- Ba₂CoNpO₆ (Fm3̄m, #225): r2SCAN+U volume 15 Å^3/atom
- Pb₃AlF₉·H₂O (P1̄, #2): DFT (r2SCAN) volume 13 Å^3/atom [measured: volume = 13.00 Å³/atom (diffraction)]
- C18F16 (P-1): r2SCAN+rVV10 volume 12 Å^3/atom [measured: volume = 13.07 Å³/atom (293 K, diffraction)]
- FeAgZn2 (R-3m): DFT (r2SCAN) volume 14 Å^3/atom
- Ag₂CuCoO₄ (P2/m, #10): r2SCAN+U volume 11 Å^3/atom
- AuAlS₂ (Cc, #9): DFT (r2SCAN) volume 22 Å^3/atom
- K₄MgNp₃O₁₂ (Im3̄m, #229): r2SCAN+U volume 15 Å^3/atom
- TiVMo6 (P4/mmm): DFT (r2SCAN) volume 15 Å^3/atom
- V4SbS8 (F-43m): DFT (r2SCAN) volume 20 Å^3/atom
- K₅CoO₂S (P4/mmm, #123): r2SCAN+rVV10 volume 26 Å^3/atom
- NaCaOF (P4/mmm, #123): DFT (r2SCAN) volume 13 Å^3/atom
- Ti₈Sn (I4/mmm, #139): DFT (r2SCAN) volume 18 Å^3/atom
- HfNbSe₄ (C2/m, #12): r2SCAN+rVV10 volume 23 Å^3/atom
- MgIn2Al (I-4m2): DFT (r2SCAN) volume 22 Å^3/atom
- La₂Mg₁₅In₂ (R3̄m, #166): DFT (r2SCAN) volume 24 Å^3/atom
- Ti₂TaPt (P4₂/mmc, #131): DFT (r2SCAN) volume 16 Å^3/atom